Benchmark for Na4Cd2Si3O10 (C2/c)

Density
- calculated, r2SCAN: 3.71 g/cm³
- measured: 3.71 g/cm³ (X-ray diffraction)

Volume
- calculated, r2SCAN: 13.22 Å³/atom
- measured: 13.24 Å³/atom (diffraction)